ordered Rb₀.₅Li₀.₅GaS₂ (I4̄) ((100) biaxial strain, ε = +3%) was studied in DFT (PBEsol) (remark: without LO-TO splitting), where its highest Γ-point phonon frequency equals 358 1/cm.

InS (Pnnm) (+1% biaxial strain in the (100) plane) was studied in PET-OMat-S (machine-learned potential), where its atomic volume equals 26.4 A^3/atom. Experimentally, unstrained InS (Pnnm) has a volume of 23.29 Å³/atom (diffraction).

Within AM05, BeAu₂ (I4/mmm) is found to have a ρλ figure of merit for basal-plane transport of 8.535 10⁻¹⁶ Ω m² and a product of resistivity and electron mean free path along the c direction of 8.276 10⁻¹⁶ Ω m².

Within PBEsol+U, CuPS₃ (P4₂/mnm) is found to have an atomic volume of 20.5 A^3/atom.

Within optB86b-vdW, Ta4InGeN2 (P-6m2) (on the lattice of V4InGeN2) is found to have a calculated electronic band gap of 0.00 eV.

ordered In₀.₂₅Ga₀.₇₅P₀.₅Sb₀.₅ (P3m1) ((0001) biaxial strain, ε = -1.5%) was studied in r2SCAN meta-GGA, where its softest optical mode frequency at q = 0 (negative if unstable) equals 39.47 1/cm.

Within HSE06 hybrid DFT, MnAgZnIn (P4mm) (remark: doubtful) is found to have a density of electronic states g(E) within roughly 0.2 eV on either side of the Fermi level of 0.272 states/eV per atom.

Within DFT (PBEsol), Ag4TiS4 (I-42m) is found to have a B_0 of 57 GPa.